- Ge3Sn (space group P-4m2): B3PW91 (remark: doubtful: the run may have ended in a false, metastable or unconverged electronic or spin state) computed bandgap 0.00 eV
- ZrSSe (space group P3m1): B3PW91 computed bandgap 1.48 eV; vs lab value: ZrSSe (P-3m1): band gap = 1.46 eV (single crystal, n-type, approximate)
- InGaAsP (space group Cm), (010) in-plane biaxial strain of -3%, no out-of-plane cell relaxation: HSE06@PBE computed bandgap 1.09 eV
- K2YAuCl6 (space group Fm-3m): DFT-HSE06 computed bandgap 3.56 eV
- NbWS3Te (space group P3m1), (0001) in-plane biaxial strain of +1.6%: DFT (LDA) computed bandgap 0.00 eV
- Sc2GaAlSe6 (space group R3): r2SCAN0 computed bandgap 2.66 eV
- SnSi4C5 (space group R3m), (0001) in-plane biaxial strain of +0.5%: PBE+D3 computed bandgap 1.19 eV
- BaCaTi2O6 (space group I-42m): DFT-PBE computed bandgap 2.04 eV
- HfTi3O8 (space group Pm), (001) in-plane biaxial strain of -1%: HSEsol computed bandgap 4.65 eV
- cubic perovskite RbZnF3 (space group Pm-3m), +0.75% shear strain between [110] and [001]: HSE06@PBE computed bandgap 6.30 eV
- HfSn3Se8 (space group Pm-3m), P = 2 GPa: PW91 computed bandgap 0.00 eV
- manganese dioxide (MnO2) (space group Fd-3m): DFT-PBEsol (remark: not the ground state; doubtful: two programs disagree under PBEsol) computed bandgap 0.32 eV; vs lab value: MnO2 (phase not stated): band gap = 0.25 eV
- MoCrB8 (space group C2/m), P = 6 GPa: DFT-PBEsol computed bandgap 0.00 eV
- Ni2LiAg3H4 (space group C2), in the Pt2LiAg3H4 lattice: DFT-r2SCAN computed bandgap 0.00 eV
- Mg3GaAs (space group Pm-3m): DFT-PBE computed bandgap 0.00 eV
- Cs2RbYF6 (space group Fm-3m): HSE06@PBE computed bandgap 8.34 eV
- SiGe (space group I2_12_12_1): HSE06@PBE computed bandgap 0.96 eV; vs lab value: Si0.5Ge0.5 (alloy, amorphous): optical gap = 1.45 eV (film, hydrogenated a-Si,Ge:H, about 50 at.% Ge, glow discharge, Tauc plot)
- InGaSe2 (space group P-6m2): HSE03 computed bandgap 1.11 eV
- ZnSnCSe (space group I212121), +1.5% uniaxial strain along [010], other dimensions held: r2SCAN+D3(BJ) computed bandgap 0.26 eV
- Ru6Ir (space group P-3m1), P = 6 GPa: DFT (LDA) computed bandgap 0.00 eV
- AgBiGe2P4 (space group I-4), (001) in-plane biaxial strain of +2%: DFT-PBE computed bandgap 0.00 eV
- IrCu (space group Cmmm), in the CoCu lattice: vdW-DF-C09 computed bandgap 0.00 eV
- copper chromium disulfide (CuCrS2) (space group R3m), (0001) in-plane biaxial strain of +3%: DFT (LDA) (remark: doubtful: the gap is so narrow that the bands may be crossed or inverted) computed bandgap 0.09 eV; vs lab value: CuCrS2 (R3m): band gap = 0.83 eV (nanostructure, UV-vis-NIR absorption)
- HfWC2 (space group R-3m), (11-20) in-plane biaxial strain of +2.4%: DFT-r2SCAN computed bandgap 0.00 eV